Simulation summary

With DFT (PBE), we obtain for tetragonal BaAl2TiO6 (space group P4/mmm, #123) a harmonic average of the effective mass of holes over crystal directions of 1.848 m₀.
Calculations on orthorhombic SnSi2O6 (space group C222, #21) (-1.5% biaxial strain in the (100) plane) with PW91 (remark: doubtful) yield a harmonic average of the effective mass of holes over crystal directions of 2.931 m₀.
With PBE+D3(BJ), we obtain for monoclinic SnGe4SiN8 (space group Pm, #6) (remark: doubtful) a harmonic average of the effective mass of holes over crystal directions of 8.117 m₀.
Calculations on hexagonal Hf3Si3N8 (space group P-6, #174) with DFT-LDA yield a harmonic average of the effective mass of holes over crystal directions of 1.760 m₀.
Calculations on tetragonal hydrogen chloride (space group I4mm, #107) (at 3 GPa) with DFT-LDA yield a harmonic average of the effective mass of holes over crystal directions of 0.850 m₀.
With DFT-LDA, we obtain for monoclinic BaCaHf2O6 (space group Pm, #6) a harmonic average of the effective mass of holes over crystal directions of 1.661 m₀.
Calculations on tetragonal LaBiAl2O6 (space group I-42m, #121) (-1% uniaxial strain along [001]) with LAK (remark: doubtful) yield a harmonic average of the effective mass of holes over crystal directions of 1.473 m₀.
Calculations on Ga2Al2NP3 (space group Pm) with DFT (PBE) (remark: doubtful) yield a harmonic average of the effective mass of holes over crystal directions of 0.396 m₀.
Calculations on Ba2ZrTiO6 (space group I4/mmm) (on the lattice of Ba2ZrPbO6) with rev-vdW-DF2 yield a harmonic average of the effective mass of holes over crystal directions of 1.224 m₀.
With DFT-LDA, we obtain for AgBiSbCl (space group R3m) (at 1 GPa) (remark: doubtful) a harmonic average of the effective mass of holes over crystal directions of 0.191 m₀.
With DFT (PBE), we obtain for rhombohedral Li2NbBiO6 (space group R3, #146) a harmonic average of the effective mass of holes over crystal directions of 2.445 m₀.
Calculations on SrPbHfTiO6 (space group I-4) (+1% biaxial strain in the (100) plane) with DFT (PBEsol) yield a harmonic average of the effective mass of holes over crystal directions of 1.095 m₀, a strain-induced change in total energy of 2.233 meV/atom and an average in-plane normal stress (+ tensile, − compressive) of 2.842 GPa.
Calculations on ZnTlScO4 (space group R3m) with DFT (PBE) yield a harmonic average of the effective mass of holes over crystal directions of 1.384 m₀, a shear modulus (VRH average) of 43.02 GPa, a Hill Young's modulus EH of 116.3 GPa, a C11 of 202.7 GPa and a C12 of 124.9 GPa.
With DFT-LDA, we obtain for monoclinic Sn2Ge2Se3Te (space group Pm, #6) (remark: doubtful: the gap is so narrow that the bands may be inverted) a harmonic average of the effective mass of holes over crystal directions of 0.192 m₀.
Calculations on YSc2In2N5 (space group R3m) with DFT (PBEsol) yield a harmonic average of the effective mass of holes over crystal directions of 0.411 m₀.
With DFT-LDA, we obtain for NiV2O6 (space group C2/m) (remark: doubtful) a harmonic average of the effective mass of holes over crystal directions of 3.180 m₀.
With PBEsol+U, we obtain for trigonal Cd4Zn2S3Se3 (space group P3m1, #156) a harmonic average of the effective mass of holes over crystal directions of 0.292 m₀.
With DFT (PBE), we obtain for monoclinic silicon diselenide (space group C2, #5) a harmonic average of the effective mass of holes over crystal directions of 1.196 m₀.
With DFT (PBEsol), we obtain for edgarbaileyite (Hg6Si2O7) (+1% uniaxial strain along [010]) a harmonic average of the effective mass of holes over crystal directions of 0.726 m₀.
Calculations on monoclinic HfPtS4 (space group P2/m, #10) (-3.6% biaxial strain in the (100) plane) with r²SCAN+rVV10 yield a harmonic average of the effective mass of holes over crystal directions of 0.631 m₀, a strain-induced change in total energy of 28.88 meV/atom and an average in-plane normal stress (+ tensile, − compressive) of -6.370 GPa.
Calculations on cubic lead hafnate with TASK (remark: doubtful) yield a harmonic average of the effective mass of holes over crystal directions of 1.717 m₀.
Calculations on tetragonal Ge2ZrSiO6 (space group P4/mmm, #123) with DFT-LDA (remark: doubtful) yield a harmonic average of the effective mass of holes over crystal directions of 1.446 m₀.
With DFT (PBEsol), we obtain for cubic cadmium thiogallate (space group Fd-3m, #227) (-2.4% uniaxial strain along [001]) (remark: doubtful) a harmonic average of the effective mass of holes over crystal directions of 0.669 m₀. In experiments on unstrained CdGa2S4 (I-4), the hole mass is 0.59 m_e (single crystal, 10 K, analysis of measured exciton spectra).
With r2SCAN meta-GGA, we obtain for orthorhombic B3N2P (space group Imm2, #44) (+0.8% uniaxial strain along [100]) (remark: doubtful) a harmonic average of the effective mass of holes over crystal directions of 0.376 m₀.
With revPBE, we obtain for rhombohedral AgCuBr2 (space group R3m, #160) (+1.5% uniaxial strain along [0001]) a harmonic average of the effective mass of holes over crystal directions of 0.929 m₀, a strain-induced change in total energy of 0.617 meV/atom and a uniaxial stress (+ tensile, − compressive) of 0.466 GPa.
With DFT-LDA, we obtain for trigonal MgZn3O4 (space group P3m1, #156) (-2% biaxial strain in the (0001) plane) a harmonic average of the effective mass of holes over crystal directions of 0.633 m₀, a strain-induced change in total energy of 6.699 meV/atom and an average in-plane normal stress (+ tensile, − compressive) of -4.636 GPa.
With DFT (PBE), we obtain for tetragonal LuSc2AlN4 (space group I-4m2, #119) (remark: doubtful: the gap is so narrow that the bands may be inverted) a harmonic average of the effective mass of holes over crystal directions of 0.286 m₀.
With DFT (PBE), we obtain for an isolated sheet of yttrium(III) iodide (remark: doubtful) a harmonic average of the effective mass of holes over crystal directions of 0.607 m₀.
With PBE+D3(BJ), we obtain for trigonal GaBP2 (space group P3m1, #156) (remark: doubtful: the gap is so narrow that the bands may be inverted) a harmonic average of the effective mass of holes over crystal directions of 0.327 m₀.
With DFT (PBE), we obtain for tetragonal Ba2PbHf3O9 (space group P4/mmm, #123) (-0.75% biaxial strain in the (110) plane) (remark: doubtful) a harmonic average of the effective mass of holes over crystal directions of 1.441 m₀.
Calculations on tetragonal NaCuO (space group I4/mmm, #139) (+2% biaxial strain in the (001) plane, other dimensions held) with DFT (PBEsol) yield a harmonic average of the effective mass of holes over crystal directions of 3.709 m₀, a strain-induced change in total energy of 4.328 meV/atom and an average in-plane normal stress (+ tensile, − compressive) of 2.420 GPa.
Calculations on Li2LuInO4 (space group I-4m2) with DFT (PBEsol) (remark: doubtful) yield a harmonic average of the effective mass of holes over crystal directions of 1.044 m₀, a C11 of 184.4 GPa and a C12 of 189.1 GPa.